Calculated properties

Calculations on orthorhombic InI (space group Cmcm) with r2SCAN yield a volume of 37.8 Å³ per atom. In the lab, it shows a volume of 37.35 Å³/atom (diffraction).
With r2SCAN+rVV10, we obtain for Rh2Si2Se (space group P21/c) a volume of 17.0 Å³ per atom.
With r2SCAN, for one domain at 0 K, we obtain for wurtzite LiBr (space group P63mc) a size of the longitudinal piezoelectric coefficient d along c of 16.3 pC/N.
Calculations on BeAlBO4 (space group Pnma) with r2SCAN yield a calculated band gap of 6.97 eV.
Calculations on hexagonal NbRuSrBaO6 (space group P63/mmc) with r2SCAN yield a density of 6.47 g/cm³, an energy above competing phases of 25 meV/atom, a cohesive energy of 6.04 eV/atom and a states at Fermi level of 0.05 per eV per atom.
With r2SCAN, we obtain for tetragonal Cu5Ir3 (space group P4/nmm) an energy of formation of 0.02 eV per atom.
Calculations on monoclinic BiYSr2Se5 (space group C2) with r2SCAN yield a net moment of 0.00 μB per atom.
Calculations on NiCoScF7 (space group P-1) with r2SCAN+U yield a volume of 12.0 Å³ per atom.
With r2SCAN+rVV10, we obtain for rhombohedral InSb (space group R-3m) a shear modulus of 21 GPa and a Young's modulus of 54 GPa. In experiments on InSb (zincblende, F-43m), the shear modulus is 24.2 GPa (isotropic polycrystal average) and the Young's modulus is 61.9 GPa (isotropic polycrystal average).
With r2SCAN+rVV10, we obtain for the (0001) facet of trigonal CdTe (space group P-3m1) a surface energy of 0.13 J/m².
Calculations on orthorhombic Ti3Ba2Sb4 (space group Ibam) (double counting: fixed, bands: r2scan, kelvin: 600) with r2SCAN+DMFT at 600 K with a fixed double counting yield a magnetic ions' share of the states at the poorer edge of the gap by DMFT, taken as 0 if there is no gap or a wide band sets it of 0.00 %.
With r2SCAN, we obtain for monoclinic W8In5O20 (space group P21/c) an energy of formation of -1.88 eV per atom.